Task: estimate the GGA-PBE result for FeNiSi$_2$ (space group P2$_1$) (-3% equibiaxial strain in (001)).
Answer: cell volume per atom 10.7 Å3/atom

Task: estimate the GGA-PBE result for NaNi3B (space group P6/mmm).
Answer: cell volume per atom 11.6 Å3/atom

Task: estimate the r²SCAN result for L12 yttrium trialuminide.
Answer: cell volume per atom 19.1 Å3/atom

Task: estimate the MACE-MPA-0 (machine-learned potential) result for zirconium(IV) silicate (space group F$\bar{4}$3m).
Answer: cell volume per atom 24.1 Å3/atom
Measurements on ZrSiO4 (I41/amd) find a volume of 10.90 Å³/atom (diffraction).

Q: What does GGA-PBE give for WMoCu3Al3 (space group Pmm2) (-1.6% uniaxial strain along [100])?
A: The cell volume per atom is 14.1 Å3/atom.

Task: estimate the MACE-MPA-0 (machine-learned potential) result for NbRu$_4$MoC$_6$ (space group P$\bar{6}$m2) (+1.5% strain applied along the [0001] axis).
Answer: cell volume per atom 10.1 Å3/atom

Task: estimate the GGA-PBE result for HfCo$_2$ (space group Fd$\bar{3}$m).
Answer: cell volume per atom 13.5 Å3/atom
Measurements on it find a volume of 13.68 Å³/atom (diffraction).

Q: What does GGA-PBE give for ordered Sn$_{0.5}$GeSi$_{1.5}$N$_4$ (space group Pm) (-1% strain applied along the [010] axis)?
A: The cell volume per atom is 12.1 Å3/atom.

Q: What does r²SCAN give for Hf2VNbN4 (space group P-6m2)?
A: The cell volume per atom is 10.6 Å3/atom.

Q: What does RPBE give for InGaTe2 (space group I222)?
A: The cell volume per atom is 33.3 Å3/atom.

Q: What does vdW-DF-cx give for Ga3P2N (space group Cmc21) (+1.6% uniaxial strain along [001])?
A: The cell volume per atom is 17.5 Å3/atom.

Q: What does GGA-PBEsol give for FeB-type titanium monosilicide?
A: The cell volume per atom is 14.5 Å3/atom.

Task: estimate the MACE-MPA-0 (machine-learned potential) result for NaCoF$_4$ (space group Cmmm) (-1% equibiaxial strain in (001)).
Answer: cell volume per atom 13.9 Å3/atom

Task: estimate the PET-OMat-S (machine-learned potential) result for ordered Ga$_{0.75}$Al$_{0.25}$As (space group R3m) (+4.5% strain applied along the [1$\bar{1}$00] axis).
Answer: cell volume per atom 24.4 Å3/atom

Task: estimate the SevenNet-l3i5 (machine-learned potential) result for MgCr$_4$S$_8$ (space group R3m) (+4.5% strain applied along the [11$\bar{2}$0] axis) (remark: doubtful).
Answer: cell volume per atom 18.8 Å3/atom

Q: What does r²SCAN give for ZrNb$_5$CN$_5$ (space group P3m1)?
A: The cell volume per atom is 11.0 Å3/atom.

Task: estimate the SevenNet-l3i5 (machine-learned potential) result for Fe$_7$Co (space group Im$\bar{3}$m) (+2% equibiaxial strain in (001)).
Answer: cell volume per atom 11.8 Å3/atom

Task: estimate the GGA-PBE result for AlBNAs (space group R3m).
Answer: cell volume per atom 12.7 Å3/atom

Task: estimate the rigid-ion Morse (force field) result for Sc$_2$CaZrO$_6$ (space group R3).
Answer: cell volume per atom 12.6 Å3/atom

Task: estimate the GFN1-xTB (tight binding) result for RuCo2Ni2Si10 (space group I4mm) (-2.25% biaxial strain in the (001) plane) (remark: doubtful: it relaxed to a cell whose proportions differ from the given one's by over 8%).
Answer: cell volume per atom 14.8 Å3/atom

Task: estimate the RPBE result for Y$_2$HfSiO$_7$ (space group Cm).
Answer: cell volume per atom 15.2 Å3/atom

Q: What does GGA-PBE give for YLuO$_3$ (space group R32) (+2% equibiaxial strain in (11$\bar{2}$0))?
A: The cell volume per atom is 14.7 Å3/atom.

Task: estimate the GGA-PBE result for HfNb2TiC4 (space group C2/m) (+1.2% biaxial strain in the (001) plane).
Answer: cell volume per atom 11.6 Å3/atom

Q: What does CHGNet 0.3.0 (machine-learned potential) give for La$_2$IrIn$_8$ (space group P4/mmm)?
A: The cell volume per atom is 25.8 Å3/atom.
Experiment gives it a volume of 24.79 Å³/atom (293 K, diffraction).

Task: estimate the GGA-PBE result for ordered PbHf$_{0.5}$Zr$_{0.5}$O$_3$ (space group Amm2) (external pressure of 12 GPa).
Answer: cell volume per atom 13.7 Å3/atom

Q: What does MACE-MPA-0 (machine-learned potential) give for In$_2$CS (space group P3m1) (-1% equibiaxial strain in (0001))?
A: The cell volume per atom is 20.7 Å3/atom.

Q: What does SevenNet-l3i5 (machine-learned potential) give for Pb$_2$ZrNbO$_6$ (space group R3m)?
A: The cell volume per atom is 14.6 Å3/atom.

Q: What does PET-OMAD-S+D3(BJ) (machine-learned potential) give for AlB$_2$N$_3$ (space group Amm2)?
A: The cell volume per atom is 10.7 Å3/atom.

Q: What does GGA-PBE give for SnSi$_2$O$_6$ (space group C2) (external pressure of 9 GPa)?
A: The cell volume per atom is 12.1 Å3/atom.

Q: What does MACE-MPA-0 (machine-learned potential) give for SrPtBi (space group P$\bar{6}$m2) (external pressure of 2 GPa)?
A: The cell volume per atom is 27.0 Å3/atom.

Task: estimate the GGA-PBE result for TaWTe8 (space group P422).
Answer: cell volume per atom 30.1 Å3/atom

Q: What does r²SCAN give for AlBP$_2$ (space group P3m1) (-2% equibiaxial strain in (0001))?
A: The cell volume per atom is 15.4 Å3/atom.